Within HSE06, MgPb2SnS4 (C2/m) (on the lattice of MgPb2SnSe4) is found to have a calculated smallest direct gap of 1.490 eV.
zirconium germanate (ZrGeO$_4$) (Cmmm) was studied in HSE06, where its calculated smallest direct gap equals 3.130 eV.
Within GW (G₀W₀@r2SCAN), KRhS2 (R-3m) is found to have a calculated smallest direct gap of 0.676 eV.
Within DD-RSH-CAM+SOC, Ba3CaSe4 (Cmmm) (on the lattice of Ba3CaTe4) is found to have a calculated smallest direct gap of 3.481 eV.
In the lab, unstrained GeO2 (rutile, P42/mnm) shows a band gap of 4.68 eV (10 K, optical absorption). Within SOGGA, rutile germania (applied [001]–[100] shear of +1.8%) is found to have a calculated smallest direct gap of 1.645 eV.
Within LDA, ordered Ga$_{0.2}$Al$_{0.8}$As$_{0.8}$Sb$_{0.2}$ (Imm2) is found to have a calculated smallest direct gap of 1.027 eV.
When CdTe (zincblende, F-43m) at ambient pressure is measured, the band gap is 1.43 eV (298 K). zinc blende cadmium telluride (F$\bar{4}$3m) (at a pressure of 3 GPa) was studied in DD-r2SCANH, where its calculated smallest direct gap equals 1.919 eV.
When unstrained CdSiAs2 (I-42d) is measured, the band gap is 1.6 eV. Within HSE06, chalcopyrite cadmium silicon arsenide (I$\bar{4}$2d) (-1% isotropic strain within the (100) plane) is found to have a calculated smallest direct gap of 1.480 eV, an energy relative to the unstrained cell of 1.558 meV/atom and a mean in-plane stress, positive in tension of -1.051 GPa.